DFT results

| Formula | Symmetry | Case | measured | Functional | Result |
|---|---|---|---|---|---|
| ordered Hf₀.₂₅Zr₀.₅Ti₀.₂₅Si | Pm, no. 6 | - | - | PET-OMat-S (machine-learned potential) | min. optical phonon freq. at Γ (imag. as negative) 125.1 cm^-1 |
| Al₂CoTi | P3m1, no. 156 | - | - | DFT (PBE) | min. optical phonon freq. at Γ (imag. as negative) 88.24 cm^-1 |
| sinoite (Si₂N₂O) | - | -1% isotropic strain within the (010) plane | - | DFT (r2SCAN) | min. optical phonon freq. at Γ (imag. as negative) 191.0 cm^-1 |
| columbite TiO₂ | - | uniaxial strain ε = +1% along [001] | - | GFN1-xTB (tight binding) | min. optical phonon freq. at Γ (imag. as negative) 135.1 cm^-1 |
| HgI₂ | - | two-dimensional structure | - | PET-OMat-S+D3(BJ) (machine-learned potential) | min. optical phonon freq. at Γ (imag. as negative) 13.43 cm^-1 |
| In3GaP4 | I-43m | - | - | DFT (PBE) | min. optical phonon freq. at Γ (imag. as negative) 23.47 cm^-1 |
| MnInAl | Fmmm | - | - | PET-OMat-S (machine-learned potential) | min. optical phonon freq. at Γ (imag. as negative) 39.52 cm^-1 |
| ordered Hg₀.₂₅Zn₀.₇₅S | P3m1, no. 156 | -1.5% isotropic strain within the (0001) plane | - | DFT (PBE) | min. optical phonon freq. at Γ (imag. as negative) 29.16 cm^-1 |
| TaAs | I4₁md, no. 109 | - | - | DFT-LDA | min. optical phonon freq. at Γ (imag. as negative) 127.1 cm^-1 |
| ordered Al₀.₅Ga₀.₅N | R-3m, no. 166 | - | Al0.5Ga0.5N (alloy, P63mc): electronic permittivity = 4.4 (film, in the basal plane, infrared ellipsometry) | DFT (PBE) | min. optical phonon freq. at Γ (imag. as negative) 183.6 cm^-1; mean high-frequency relative permittivity 6.468; isotropically averaged refractive index n(λ → ∞) 2.543; extraordinary minus ordinary refractive index 0.016 |
| InGaSe2 | P63mc | - | - | PBE+D3(BJ) | min. optical phonon freq. at Γ (imag. as negative) 18.91 cm^-1 |
| L21-AlNi₂Ti | - | - | - | DFT (PBE) | min. optical phonon freq. at Γ (imag. as negative) 112.9 cm^-1 |